tetragonal As₂Au₄Sr [P4₂/mnm]
functional: DFT (r2SCAN)
reflectivity (450 nm): 48 %
reflectivity (550 nm): 48 %
reflectivity (633 nm): 50 %
reflectivity (650 nm): 51 %

orthorhombic BiInSe₃ [Pnma]
functional: r2SCAN+rVV10
electron effective mass for density of states calculations: 0.75 mₑ
CB effective density of states at room temperature: 1.6e+19 cm^-3
gap to the next-higher conduction band: 0.34 eV
effective hole mass: 1.2 mₑ
density-of-states mass m_d* for holes: 4.2 mₑ
effective DOS N_v (T = 300 K): 2.1e+20 cm^-3

VFe2Ir5 [Fmm2]
functional: DFT (r2SCAN)
fractional change in magnetic moment per fractional change in volume: 1.07
modulus of hydrostatic compression: 286 GPa

monoclinic MgNa₂NpSe₄ [P2/m]
functional: DFT (r2SCAN)
nearest-neighbour Mg–Se distance: 2.79 angstrom
nearest-neighbour Np–Se distance: 2.79 angstrom
nearest-neighbour Na–Se distance: 2.99 angstrom

hexagonal Al₃CuNiPtZr₃ [P6̄]
functional: DFT (r2SCAN)
shear elastic modulus: 71.4 GPa
elastic modulus: 184 GPa
Poisson ratio (ν): 0.29
crystallographic density D_x: 7.43 g/cm3
modulus of hydrostatic compression: 148 GPa
universal anisotropy index (5G_V/G_R + K_V/K_R − 6): 0.70

tetragonal Co₂La₅Sn [I4/mcm]
functional: DFT (r2SCAN)
average La Bader charge: 0.98 e
average Co Bader charge: -1.50 e
average Sn Bader charge: -1.89 e

chalcopyrite MgSiAs2 [I-42d]
functional: GW (G₀W₀@r2SCAN)
calculated minimum direct band gap: 2.17 eV
quasiparticle renormalization factor Z at the VBM: 0.77
quasiparticle weight at the conduction band minimum: 0.79
calculated band gap including spin-orbit coupling: 2.13 eV
calculated direct gap E_g,dir with spin-orbit coupling included: 2.13 eV
lab value: band gap = 1.83 eV, optical gap = 1.83 eV (at an unstated temperature)

monoclinic lead dithiocyanate (Pb(SCN)₂) [C2/c]
functional: r2SCAN+rVV10 shifted to the HSE06 gap
direct absorption onset at α = 1 μm⁻¹: 3.53 eV
calculated absorption onset relative to the band gap: 0.13 eV
direct absorption onset at α = 10 μm⁻¹: 3.77 eV
direct absorption coefficient at 589 nm: 0.00 per μm
theoretical maximum power conversion efficiency of a 0.5 μm thick solar cell from direct absorption: 1.1 %

triclinic Cl₂Re₃S₄Tl [P1̄]
functional: r2SCAN+rVV10
thallium 6s occupation number per atom: 2.0
Tl 6s-band center vs. VBM (occupied states): -3.83 eV
thallium 6p occupation number per atom: 0.8
rhenium 5d occupation number per atom: 5.4
Re 5d-band center vs. VBM (occupied states): -3.10 eV
sulfur 3p occupation number per atom: 4.4

hexagonal As₄CaCo₃Rh₃ [P6̄m2]
functional: DFT (r2SCAN)
C11: 266 GPa
C12: 101 GPa
C13: 112 GPa
C33: 248 GPa
C44: 71.4 GPa

cubic AuNi₄Zr [F4̄3m]
functional: DFT (r2SCAN)
imaginary part of the interband dielectric function at 0.5 eV: 51
imaginary part of the interband dielectric function at 0.75 eV: 74
imaginary part of the interband dielectric function at 1 eV: 60
imaginary part of the interband dielectric function at 1.25 eV: 50
imaginary part of the interband dielectric function at 1.5 eV: 40
imaginary part of the interband dielectric function at 2 eV: 23

Sr2YAlS5 [Cmc21]
functional: DFT (r2SCAN)
formation enthalpy: -2.15 eV per atom